DFT results

HSE06@PBE gives CdZnSe2 in R3m (+3% biaxial strain in the (0001) plane) a calculated smallest direct gap of 1.488 eV. In the lab, unstrained CdZnSe2 (alloy, F-43m) shows a band gap of 2.1 eV (experimental value quoted from Adachi's 2009 compilation).

PET-OMAD-S (machine-learned potential) predicts that HfZr2N3 (hafnium zirconium nitride) in Cm, no. 8 has an arithmetic mean of the Voigt and Reuss shear moduli of 145.8 GPa, a VRH-averaged elastic modulus E of 361.3 GPa, a Poisson's ratio νH in the Hill approximation of 0.239, a vL (polycrystal) of 6.649 km/s, an aggregate shear-wave velocity VS of 3.895 km/s and a θD from elastic constants of 568.0 K.

DFT-LDA gives LiCuBr2 (lithium copper bromide) in P-4m2, no. 115 ((001) plane strained biaxially by -0.75%) a calculated smallest direct gap of 1.676 eV.

TPSS predicts that the Pt-Fe compound Pt3Fe in Cmmm, no. 65 ((001) plane strained biaxially by +4.5%) has a N(E) within ~0.2 eV of EF of 1.021 states/eV per atom, a spin polarization near EF of -36.66 % and a maximum spin magnetic moment on a single atom of 3.198 Bohr magnetons. In the lab, unstrained Pt3Fe (Pm-3m) shows an ordered moment of 3.3 μB (for Fe, neutron diffraction).

MACE-MPA-0+D3(BJ) (machine-learned potential) gives AlBN2 in Amm2, no. 38 (at p = 2 GPa) a volume per atom of 10.1 Å3/atom.

PET-MAD-S 1.6 (machine-learned potential) gives HfSiO4 in F-43m (-2.25% biaxial strain in the (001) plane) a volume per atom of 22.6 Å3/atom. In experiments on unstrained HfSiO4 (I41/amd), the volume is 10.73 Å³/atom (diffraction).

HSE06 hybrid DFT predicts that ScZnGaO4 (scandium zinc gallium oxide) in R3m, no. 160 (at the lattice parameters of ScZnInO4) has a calculated smallest direct gap of 2.904 eV.

SCAN predicts that BiTaSe4 in P-6m2 has a N(E) within ~0.2 eV of EF of 0.709 states/eV per atom.

DFT (PBE) gives Ti2NbMoN4 (titanium niobium molybdenum nitride) in P3m1, no. 156 ([1-100] axis strained uniaxially by +1%) a N(E) within ~0.2 eV of EF of 0.653 states/eV per atom, an energy relative to the unstrained structure of 1.080 meV atom⁻¹ and a σ (uniaxial, tension positive) of 3.618 GPa.

DFT-LDA predicts that Sc5AlN6 (scandium aluminum nitride) in R32, no. 155 (remark: doubtful: it includes the strain energy of another functional's geometry) has a heat of formation of -2.10 eV/atom.

PBE0 gives KTaS3 (potassium tantalum sulfide) in R3m, no. 160 (at p = 6 GPa) a calculated smallest direct gap of 2.724 eV.

DFT (PBE) gives Pb3HfTi2O9 (lead hafnium titanium oxide) in P4mm, no. 99 a hole effective mass mh* harmonically averaged over directions of 0.588 m0.

DFT (PBEsol) predicts that bcc Mg has a N(E) within ~0.2 eV of EF of 0.424 states/eV per atom, an average electron speed at the Fermi level of 11.30 10⁵ m/s, an elastic stiffness constant C11 of 36.38 GPa, an elastic stiffness constant C12 of 37.67 GPa and an elastic stiffness constant C44 of 32.31 GPa.

RPBE gives Ca2HfSnO6 (calcium hafnium tin oxide) in Amm2, no. 38 a calculated VBM–CBM gap of 3.13 eV.

DFT-LDA predicts that CsO (cesium oxide) in Immm, no. 71 (at p = 1 GPa) has a lowest Γ-point phonon frequency excluding acoustic modes (imaginary reported as negative) of 81.24 1/cm.

HSE06@PBE predicts that InGa2P3 (indium gallium phosphide) in Imm2, no. 44 has a calculated VBM–CBM gap of 1.80 eV.

PET-OMat-S (machine-learned potential) gives ThSb2 (thorium antimonide) in P4/nmm, no. 129 ((110) plane strained biaxially by +1.5%) a volume per atom of 30.5 Å3/atom. Measurements on unstrained ThSb2 (P4/nmm) find a volume of 28.97 Å³/atom (diffraction).

PBE+D3(BJ) gives cubic AlP ((001) plane strained biaxially by +0.8%) (remark: without LO-TO splitting) an ω_max(Γ) of 444 1/cm. When unstrained AlP (sphalerite, F-43m) is measured, the zone-centre TO phonon is 439 cm⁻¹ (298 K).

r2SCAN meta-GGA gives ordered YSc0.5In0.5N2 in R3m, no. 160 ((0001) plane strained biaxially by -4.5%) an electron effective mass of 0.36 m0.

DFT (PBEsol) gives BVO4 in Cmmm, no. 65 (remark: doubtful: the gap is so narrow that the bands may be crossed or inverted) a calculated smallest direct gap of 0.041 eV.

DFT (PBEsol) predicts that ordered Hf0.125Ti0.875Si0.875Ge0.125 in Pm, no. 6 (at p = 3 GPa) has a volume per atom of 14.7 Å3/atom.

HSE06@PBE gives BaAl2ZrS6 (barium aluminum zirconium sulfide) in I-42m, no. 121 a calculated smallest direct gap of 1.419 eV.

MACE-MPA-0 (machine-learned potential) gives Al3NPAs in P3m1, no. 156 ([0001] axis strained uniaxially by +0.75%) a volume per atom of 17.8 Å3/atom.

r²SCAN+rVV10 gives ordered SnReSe0.5Te3.5 in P3m1, no. 156 a N(E) within ~0.4 eV of EF of 0.602 states/eV per atom.